First-principles data

With PBE, we obtain for the lithium vanadium oxide Li2VO2 (space group C2/m) a max. atomic spin moment ms of 2.247 Bohr magnetons.
With PBEsol, we obtain for Bi2GeS2Te2 (space group Imm2) (lattice fixed to that of GeIn2S2Te2) a calculated electronic band gap of 0.00 eV.
Calculations on HfNi5 (space group F-43m) (+1.5% uniaxial strain along [110]) with PBE yield a calculated electronic band gap of 0.00 eV.
With PBE, we obtain for CdO7Sb2Zn (space group Imma) a calculated minimum direct band gap of 0.697 eV.
Calculations on Na3Cu2F5 (space group I4/mmm) with SevenNet-l3i5 (machine-learned potential) (remark: doubtful: it relaxed to a cell whose proportions differ from the given one's by over 8%) yield a formation energy per atom of -2.01 eV/atom.
With LDA, we obtain for the platinum manganese selenide Pt2MnSe3 (space group P-3m1) a DOS near EF (about ±0.4 eV) of 0.353 states/eV per atom, a spin polarisation near the Fermi level of -40.02 % and a max. atomic spin moment ms of 3.920 Bohr magnetons.
Calculations on CGe3Si3Sn (space group Pmm2) with PBEsol yield a DOS near EF (about ±0.2 eV) of 0.172 states/eV per atom.
With PBEsol, we obtain for Al2NP (space group P3m1) (biaxially strained by -1% in the (0001) plane) (remark: without LO-TO splitting) a maximum zone-center phonon frequency (no LO-TO splitting) of 646 1/cm.
Calculations on the niobium molybdenum oxide Nb3MoO8 (space group C222) with PBEsol yield a theoretical density of 6.086 g cm⁻³, an average nearest-neighbor distance ⟨dNN⟩ of 1.984 Å, an a of 5.649 Å, a cell length b of 8.574 Å, a unit-cell parameter c of 5.663 Å and a mean distance between the molybdenum site and the 6 closest atoms of 2.067 Å.
With SevenNet-l3i5 (machine-learned potential), we obtain for CsPbCl3 (space group R3m) (+1% biaxial strain in the (0001) plane) (remark: doubtful) a cell volume per atom of 38.1 A^3/atom. In experiments on unstrained CsPbCl3 (Pm-3m), the volume is 35.22 Å³/atom (diffraction).
With rev-vdW-DF2, we obtain for the tungsten rhenium selenide WReSe4 (space group P-6m2) a cell volume per atom of 20.4 A^3/atom.
Calculations on the indium gallium tungsten oxide In3Ga3WO12 (space group R3) (biaxially strained by -2% in the (0001) plane) with PBE yield an a of 9.281 Å, a unit-cell parameter c of 8.846 Å, a theoretical density of 7.016 g cm⁻³, an average nearest-neighbor distance ⟨dNN⟩ of 1.951 Å, a minimum first-shell distance around In of 2.113 Å and a longest In–neighbour distance in the first coordination sphere of 2.628 Å.
Calculations on lithium cesium chromate (space group F-43m) with PET-MAD-S 1.6 (machine-learned potential) (remark: without LO-TO splitting) yield a maximum zone-center phonon frequency (no LO-TO splitting) of 914 1/cm.
With HSEsol, we obtain for As2Ga5P3 (space group R3m) a calculated electronic band gap of 1.66 eV. Experimentally, GaAs0.4P0.6 (alloy, F-43m) has a band gap of 2.1 eV (300 K).
Calculations on Hf2O8SiTa (space group P-4m2) (pressure: 1.5 GPa) with PBE yield a DOS near EF (about ±0.4 eV) of 0.211 states/eV per atom.
With PBEsol, we obtain for BLiSe2 (space group Cm) (pressure: 5 GPa) an a of 7.149 Å, a cell length b of 3.249 Å, a unit-cell parameter c of 6.011 Å, a theoretical density of 4.385 g cm⁻³, an average nearest-neighbor distance ⟨dNN⟩ of 2.049 Å and a minimum first-shell distance around Li of 2.457 Å.
Calculations on the iridium silver nitride IrAg3N (space group Pm-3m) with r²SCAN (remark: doubtful) yield a magnetic moment per atom of 0.14 μ_B/atom.
With PBEsol, we obtain for the indium gallium antimonide In3GaSb4 (space group P-43m) a frequency of the lowest Γ-point optical mode (negative values denote imaginary frequencies) of 37.39 1/cm.
With HSE03, we obtain for the scandium gallium nitride ScGaN2 (space group P4/mmm) (+0.8% [110] uniaxial strain) a calculated minimum direct band gap of 0.973 eV.
Calculations on TaW6Mo (space group P2/m) (-1% biaxial strain in the (001) plane) with EAM (force field) yield an E_strain of 5.232 meV per atom and a ⟨σ∥⟩ (tension positive) of -5.269 GPa.
With MACE-MPA-0 (machine-learned potential), we obtain for VNbC2 (space group P-6m2) a Voigt–Reuss–Hill shear modulus of 162.5 GPa, an E_Hill of 417.8 GPa, an elastic tensor component C11 of 524.0 GPa, an elastic tensor component C12 of 193.8 GPa, an elastic tensor component C13 of 235.4 GPa and an elastic tensor component C33 of 552.5 GPa.
With PBE, we obtain for the barium nickel lead silicide BaNi4PbSi2 (space group P-6m2) (remark: doubtful: it includes the strain energy of another functional's geometry) a formation energy per atom of -0.26 eV/atom.
Calculations on alpha-beryllium diiodide (space group Ibam) with HSE06@PBE yield a calculated electronic band gap of 4.71 eV.
Calculations on the strontium titanium molybdenum oxide Sr2TiMoO6 (space group I4/m) (ε_biax = +2% in the (110) plane, all other strains zero) with PBEsol yield a DOS near EF (about ±0.2 eV) of 0.338 states/eV per atom, a max. atomic spin moment ms of 0.000 Bohr magnetons, an E_strain of 13.36 meV per atom and a ⟨σ∥⟩ (tension positive) of 8.342 GPa.